First-principles data

When monoclinic ordered Ga0.25Al0.75P0.25As0.75 (Cm) ((010) in-plane biaxial strain of -0.5%) is calculated with r2SCAN, the theoretical smallest direct gap is 2.069 eV. We ran HSE06 on LiInTe2 (R-3m) and found that its theoretical smallest direct gap is 0.578 eV. When LiInTe2 (tetragonal, I-42d) is measured, the band gap is 1.5 eV (direct). When rhombohedral ordered LiMg0.5Zn0.5H3 (R3) is calculated with evGW0@r²SCAN, the theoretical smallest direct gap is 4.919 eV. We ran HSE06 on rhombohedral Cd5PbSSe5 (R3) and found that its theoretical smallest direct gap is 1.883 eV. When tetragonal MgSeO4 (magnesium selenate) (I-4) is calculated with MS0, the theoretical smallest direct gap is 4.750 eV. We ran r²SCANh on HfSSe (P3m1) (at 0.5 GPa) and found that its theoretical smallest direct gap is 1.922 eV. We ran HSE06 on tetragonal ordered Sn0.5Ge0.5Se2 (I-4) and found that its theoretical smallest direct gap is 2.362 eV. We ran DSH on rhombohedral ordered ZnS0.5Te0.5 (R3m) and found that its theoretical smallest direct gap is 1.704 eV. When TeO3 (R-3c) (-1% biaxial strain in the (0001) plane) is calculated with LDA, the theoretical smallest direct gap is 1.702 eV. When Na2TlPS4 (I-42m) is calculated with DD-r²SCANH, the theoretical smallest direct gap is 4.502 eV. When chalcopyrite zinc tin phosphide (+2% biaxial strain parallel to (001), zero out-of-plane strain) is calculated with B3LYP, the theoretical smallest direct gap is 1.712 eV. In experiments on ZnSnP2 (chalcopyrite, I-42d), the band gap is 1.45 eV (300 K, direct, undoped). When ferroelectric LiNbO3 (R3c) (+2.4% uniaxial strain along [0001], other dimensions held) is calculated with optPBE-vdW, the theoretical smallest direct gap is 3.539 eV. When unstrained LiNbO3 (R3c) is measured, the smallest direct gap is 4.12 eV (optical absorption).